{"formula": "Be2CaAs2", "sg": "P-3m1", "xc": "DFT (r2SCAN)", "volume [Å³/atom]": 18}
{"formula": "Ga3Pd4Mn5", "sg": "P4/mmm", "xc": "DFT (r2SCAN)", "volume [Å³/atom]": 14}
{"formula": "Ga5NiSr2Si", "sg": "Cmcm", "xc": "DFT (r2SCAN)", "volume [Å³/atom]": 20}
{"formula": "FeTaSi", "sg": "Pnma", "xc": "DFT (r2SCAN)", "volume [Å³/atom]": 14}
{"formula": "hexagonal MnSrO3", "sg": "P63/mmc", "measured": "volume 11.64 Å³/atom (diffraction)", "xc": "r2SCAN+U", "volume [Å³/atom]": 12}
{"formula": "Ge5Te3", "sg": "C2/m", "xc": "r2SCAN+rVV10", "volume [Å³/atom]": 29}
{"formula": "VCu", "sg": "P21/m", "case": "no spin", "xc": "DFT (r2SCAN)", "volume [Å³/atom]": 12}
{"formula": "AgZnBSe3", "sg": "C2221", "xc": "r2SCAN+rVV10", "volume [Å³/atom]": 20}
{"formula": "YLaTe4", "sg": "P4mm", "case": "non-spin-polarized", "xc": "r2SCAN+rVV10", "volume [Å³/atom]": 30}
{"formula": "Ir4Co3Sb", "sg": "P4/mmm", "xc": "DFT (r2SCAN)", "volume [Å³/atom]": 14}
{"formula": "Ga4Co8Fe3Ta", "sg": "P4/mmm", "xc": "DFT (r2SCAN)", "volume [Å³/atom]": 12}
{"formula": "GaFe6Ge", "sg": "Fm-3m", "xc": "DFT (r2SCAN)", "volume [Å³/atom]": 12}
{"formula": "ZrTi2C", "sg": "Pmmn", "xc": "DFT (r2SCAN)", "volume [Å³/atom]": 16}
{"formula": "Hg2Cu2SiSe5", "sg": "C2", "xc": "r2SCAN+rVV10", "volume [Å³/atom]": 23}
{"formula": "Ru2TiP3", "sg": "Pnma", "xc": "r2SCAN+rVV10", "volume [Å³/atom]": 14}
{"formula": "Ir2PtO6", "sg": "P2/m", "xc": "DFT (r2SCAN)", "volume [Å³/atom]": 11}
{"formula": "AlCo2LaO5", "sg": "P21", "xc": "hybrid DFT (HSE06)", "volume [Å³/atom]": 13}
{"formula": "orthorhombic Ca2Si", "sg": "Pnma", "xc": "DFT (r2SCAN)", "volume [Å³/atom]": 28}
{"formula": "Cu2PtP2", "sg": "P1", "xc": "r2SCAN+rVV10", "volume [Å³/atom]": 14}
{"formula": "Al7In5Be6Si6N24", "sg": "P1", "xc": "DFT (r2SCAN)", "volume [Å³/atom]": 10}
{"formula": "GaSrS3", "sg": "P21/c", "xc": "DFT (r2SCAN)", "volume [Å³/atom]": 24}
{"formula": "AlFeTi", "sg": "Cmcm", "xc": "DFT-PBEsol", "volume [Å³/atom]": 14}
{"formula": "Zn2Mg2SiN4", "sg": "P63cm", "xc": "DFT (r2SCAN)", "volume [Å³/atom]": 11}
{"formula": "AlMo(BO3)2", "sg": "Pnn2", "xc": "r2SCAN+U", "volume [Å³/atom]": 10}